First-principles data

DFT-r2SCAN predicts that Cu substituting for Pd in CaPt3PdB (space group P6/mmm) (1 in 6) has a near-Fermi-level density of states (DOS, window half-width ≈ 0.4 eV) of 0.392 states/eV per atom.

DFT-PBEsol gives a Cl-on-S substitution (Cl_S) in tetragonal Mo4GaTe4S4 (space group I-4m2) (1 in 8) (remark: doubtful: the cells may differ in a second way, such as a distortion that only some of them made, so their differences needn't come from the stated change) a substitution energy of 0.08 eV.

DFT (LDA) gives a Ru-on-W substitution (Ru_W) in 2H-WSe2 (space group P63/mmc) (1 in 8) (remark: doubtful: the moment doesn't fit the electron count, so bands are partly filled on this k-mesh) a calculated largest spacing between adjacent energy levels near the Fermi level of 0.448 eV and a calculated ε(lowest unoccupied) − ε(highest occupied) of 0.000 eV. As measured, undoped WSe2 (2H, P63/mmc) has a band gap of 1.3 eV (time-resolved ARPES).

DFT-r2SCAN predicts that a neutral Ti interstitial (Ti_i) in tetragonal Ti8CO4 (space group P-4m2) (26-atom cell, from the pure elements) has a defect formation energy of 5.49 eV.

PET-OMat-S (machine-learned potential) gives monoclinic Ni2SiGe (space group P21) an alloy formation enthalpy from the P213 parent compounds NiSi and NiGe of 22.91 meV atom⁻¹.

DFT (LDA) predicts that a Ti-on-vanadium substitution (Ti_V) (site 2 of 2) in tetragonal YInV2O8 (space group I-4m2) (1 in 8) (remark: doubtful) has a net magnetic moment of the simulation cell (spin only) of 0.000 μ_B and a maximum atom-resolved spin moment of 0.000 μ_B.

DFT (LDA) predicts that an As-on-Ge substitution (As_Ge) (site 2 of 4) in rhombohedral Sn3Ge4 (space group R-3m) (1 in 24) has a substitution energy of 0.32 eV.

DFT-HSE06 predicts that the (110) surface of Ti2TaMn (space group P4/mmm) (12.6 Å film) (remark: doubtful: it includes the strain energy of another functional's geometry) has a γ_surf of 2.54 J m⁻².

DFT-PBEsol gives Si substituting for Ga in defect stannite ZnGa2Se4 (space group I-42m) (1 in 10) a substitution energy of 1.64 eV.

optPBE-vdW predicts that monoclinic VPt4Pd2(110) (space group C2/m) (7.0 Å film) has a near-Fermi-level density of states (DOS, window half-width ≈ 0.2 eV) of 0.660 states/eV per atom.

DFT-HSE06 gives Sn substituting for Si in ScPdSi (space group Pnma) (1 in 8) a substitution energy of 0.64 eV.

MVS predicts that a sheet of SiSe (space group Cmc21) (1 layer) has an IP of 5.20 eV.

DFT-r2SCAN predicts that orthorhombic TaRh (space group Pmma) has a near-Fermi-level density of states (DOS, window half-width ≈ 0.4 eV) of 0.784 states/eV per atom.

r2SCAN+D3(BJ) gives a 2D slab of trigonal PoBiBr (space group P3m1) (3 layers) a ⟨d_NN⟩ of 3.095 Å, a distance between the outermost atomic planes of 16.96 Å and a mean interlayer distance of 6.679 Å.

DFT-r2SCAN gives orthorhombic MgCdZn4O6 (space group Cmmm) an E_f of -1.69 eV atom⁻¹.

r2SCAN+D3(BJ) gives a sheet of Li2UBr6 (space group P-31c) (1 layer) (remark: not the ground state) an IP of 6.26 eV.

OFR2 predicts that a neutral H interstitial in ZrTi2MoN2 (space group P2/m) (24-atom cell) has a near-Fermi-level density of states (DOS, window half-width ≈ 0.4 eV) of 0.460 states/eV per atom.

optPBE-vdW gives monoclinic CoCu3Sn6(001) (space group P21/c) (18.2 Å film) a vacuum work function of 4.41 eV.

DFT-PBEsol gives a neutral Ge interstitial (Ge_i) in tetragonal Ge3Si2 (space group I41/amd) (30-atom cell, Ge-rich) a defect formation energy of 3.04 eV.

DFT-r2SCAN gives a Mn-on-Ru substitution (Mn_Ru) in filled skutterudite BaRu4Sb12 (1 in 8) a near-Fermi-level density of states (DOS, window half-width ≈ 0.4 eV) of 0.457 states/eV per atom, a spin polarization near E_F of -1.33 %, a net magnetic moment of the simulation cell (spin only) of 2.988 μ_B and a maximum atom-resolved spin moment of 3.512 μ_B.

PET-OMat-S (machine-learned potential) gives orthorhombic Ti5Co6Ni (space group Immm) a G_Hill of 60.93 GPa, a Young's modulus (Voigt–Reuss–Hill average) of 163.8 GPa, a Poisson's ratio from the Hill-averaged bulk and shear moduli of 0.344, a polycrystalline longitudinal elastic wave velocity v_l of 5.977 km/s, a polycrystalline transverse sound velocity of 2.916 km/s and a Debye temperature from elastic constants of 419.3 K.

DFT-r2SCAN predicts that monoclinic CdNb2O6 (space group C2/m) has a volume of 13.4 Å³ per atom.

DFT-r2SCAN gives the (010) surface of Pb2CdSe2Te (space group Immm) (6.1 Å film) a ⟨d_NN⟩ of 2.832 Å, a film thickness measured between the outermost atomic centers of 4.342 Å and a closest atom–atom distance of 2.809 Å.

DFT-PBEsol predicts that Mg substituting for Zn in TiAu3Zn2 (space group P4/mmm) (1 in 8) has a substitution energy of -0.68 eV.

HSEsol gives rhombohedral SrIrNiZn(11-20) (space group R3m) (8.4 Å film) a vacuum work function of 3.72 eV.

DFT-HSE06 gives tetragonal YOBr (space group P4/nmm) an onset energy of strong light absorption (abs. coeff. 10/μm) of 6.455 eV, a reflectivity at 589 nm of 11.93 %, a refractive index at a wavelength of 589 nm of 2.055, an extinction coefficient at 589 nm of 0.000, a refractive index at a wavelength of 193 nm of 2.962 and an extinction coefficient at 193 nm of 0.129.

DFT-PBEsol predicts that an O-on-F substitution (O_F) in orthorhombic K3H2F (space group Immm) (1 in 5) has a substitution energy of 4.15 eV.

DFT-HSE06 gives hexagonal ScCuGe (space group P-62m) a near-Fermi-level density of states (DOS, window half-width ≈ 0.2 eV) of 0.109 states/eV per atom.

rVV10 gives a neutral Te vacancy (site 5 of 10) in Ge4Bi3InTe10 (space group Pm) (36-atom cell, from the pure elements) a defect formation energy of 1.24 eV.

r2SCAN+D3(BJ)-ATM+SOC predicts that tetragonal Th2Pd2In(100) (space group P4/mbm) (11.7 Å film) has a near-Fermi-level density of states (DOS, window half-width ≈ 0.2 eV) of 0.811 states/eV per atom.

DFT-PBEsol gives a Pb-on-Ag substitution (Pb_Ag) in orthorhombic Rb2AgBr3 (space group Pnma) (1 in 8) (remark: doubtful) a net magnetic moment of the simulation cell (spin only) of 0.251 μ_B and a maximum atom-resolved spin moment of 0.095 μ_B.

DFT-HSE06 predicts that a Bi-on-Se substitution (Bi_Se) in orthorhombic Hf2N2Se (space group Immm) (1 in 5) has an a-axis length of 3.618 Å, a b-axis length of 4.091 Å, a c-axis lattice parameter of 12.17 Å, a mean distance between the dopant and its 4 nearest neighbours of 2.902 Å and a lattice volume change on a per-atom basis of 2.882 %.